Calculated properties

* CdMg2Zn2O5 (Cm): GGA-PBE (remark: doubtful) reciprocal of the direction-averaged inverse hole effective mass 0.721 mₑ
* ordered Ge0.5Si2.5N4 (Pm, monoclinic), neutral vacancy on the nitrogen sublattice (V_{N}) (site 2 of 8), 28-atom supercell: GGA-PBE average nearest-neighbor outward relaxation at the defect site -0.075 Å, largest displacement of a host atom 0.198 Å
* CuHf2Sb3 (P-4m2, tetragonal), substitutional lead impurity at the copper site (Pb_{Cu}), 1 in every 4 substituted: GGA-PBE DOS within ~0.4 eV of E_F 0.489 states/eV per atom
* WRe3B8 (Cm), neutral Re vacancy (site 2 of 2), 24-atom cell, from the pure elements: MACE-MPA-0 (machine-learned potential) E_form 5.1 eV
* GeTiO3, substitutional bismuth impurity at the germanium site (Bi_{Ge}) in a sheet, 1 in every 6 substituted: LDA total magnetic moment per cell 1 Bohr magnetons, largest on-site spin moment 0.144 Bohr magnetons
* Ga2AlP3 (P3m1): PET-OMAD-S (machine-learned potential) average volume per atom 20 Å³/atom
* Na5Li3O4 (P-43m): GGA-PBEsol electron band mass 0.40 mₑ
* zircon (ZrSiO4), (110)-oriented surface, 9.4 Å thick layer: r²SCAN+rVV10 calculated direct gap E_g,dir 4.838 eV
* Hf3SiO8 (C2/m, monoclinic): GGA-PBE unit-cell edge length a 9.285 Å, unit-cell parameter b 6.228 Å, lattice parameter c 4.744 Å, calculated density 8.371 g cm⁻³, average nearest-neighbour interatomic distance 1.926 Å, average distance between Si and its 6 nearest neighbours 1.854 Å
* In (Im-3m, cubic): rSCAN DOS within ~0.4 eV of E_F 0.461 states/eV per atom, intraband plasma frequency ω_p (isotropic average) 10.28 eV, directionally averaged resistivity–mean free path product 7.354 10⁻¹⁶ Ω m² [lab value: In (I4/mmm): plasma energy = 10.9 eV (unrestricted Drude plus two-Lorentz fit)]
* ordered Al0.5Ga1.5O3 (R3, rhombohedral): vdW-DF2 (remark: doubtful: it includes the strain energy of another functional's geometry) formation enthalpy -2.3 eV/atom
* BaSnS2, film with its surfaces parallel to the (010) planes, approximately 12 Å thick, with Pb on the outermost Ba sites: GGA-PBEsol E_vac − E_VBM 5.0 eV
* 3R-MoS2 (R3m): PBE+D3(BJ) calculated energy band gap 0.8 eV
* CsKAg2O2 (Immm, orthorhombic): GGA-PBEsol average volume per atom 24 Å³/atom
* 1T-HfS2, ultrathin sheet, 2L: LDA E_vac − E_VBM 6.5 eV
* rhombohedral Sb2Se3 (R-3m), sheet, 2 layers: HSE06+D3(BJ) (remark: doubtful: the step to a band edge, which was taken from another method's bands, may not hold here) calculated direct gap E_g,dir 0.577 eV [lab value: bulk Sb2Se3 (Pnma): smallest direct gap = 1.22 eV]
* NbWSe4 (P-6m2, hexagonal), neutral vacancy on the niobium sublattice (V_{Nb}), 24-atom supercell: GFN1-xTB (tight binding) DOS within ~0.4 eV of E_F 0.579 states/eV per atom
* (100) AlCu surface (C2/m, monoclinic), 11.3 Å thick layer: GGA-PBEsol work function 4.7 eV
* (001) orthorhombic NaBF4 surface, 13.7 Å thick layer: GGA-PBEsol electron affinity (EA) 1.5 eV
* CaMnSi (P4/nmm), Ga substituting for Si, 1 in 8: r²SCAN DOS within ~0.4 eV of E_F 0.687 states/eV per atom, spin polarization near E_F -8.40 %, total magnetic moment per cell 23.31 Bohr magnetons, largest on-site spin moment 3.117 Bohr magnetons
* Pt5InP (P4/mmm, tetragonal), neutral oxygen interstitial (O_{i}), 28-atom supercell, elemental reference states: WC (remark: doubtful: it includes the strain energy of another functional's geometry) E_form 1.7 eV
* InW (Pm-3m, cubic): LDA calculated energy band gap 0.0 eV
* half-Heusler YAuPb: GGA-PBE DOS within ~0.2 eV of E_F 0.079 states/eV per atom
* GaAl3PSb2As (Pm, monoclinic): GGA-PBE average volume per atom 26 Å³/atom
* ordered In0.5Ga0.5S (R3m, rhombohedral), ultrathin sheet, 2L: HSE06@PBE (remark: doubtful) E_vac − E_VBM 6.8 eV
* ordered CdTe0.75Se0.25 (P-43m, cubic): r²SCAN calculated energy band gap 1.0 eV
* Ti3Nb2CN4 (Cm, monoclinic), neutral vacancy on the nitrogen sublattice (V_{N}) (site 3 of 4), 30-atom supercell, elemental reference states: WC (remark: doubtful: it includes the strain energy of another functional's geometry) E_form 3.0 eV
* (110) TiNi2AuZn2 surface (P4mm, tetragonal), 6.3 Å thick layer: GGA-PBE γ_surf 1.3 J m⁻²
* Pt2CuAl (P4/mmm, tetragonal), substitutional germanium impurity at the aluminum site (Ge_{Al}), 1 in every 8 substituted: GGA-PBE substitutional energy 1.6 eV
* (110) 3C-SiC surface (F-43m, cubic), H-terminated 15.4 Å slab: PET-OMat-S (machine-learned potential) surface formation energy with respect to the bulk and H2 molecules -0.186 J m⁻²
* (100) TiBrCl surface (P4/nmm, tetragonal), 11.0 Å thick layer: vdW-DF-C09 electron affinity (EA) 3.6 eV
* rucklidgeite (PbBi2Te4): r²SCAN+rVV10 unit-cell edge length a 4.448 Å, lattice parameter c 42.82 Å, calculated density 7.710 g cm⁻³, average nearest-neighbour interatomic distance 3.135 Å, average spacing between neighboring layers 14.27 Å [lab value: a = 4.438, c = 41.775 Å (powder X-ray diffraction), density = 7.92 g/cm³ (trigonal)]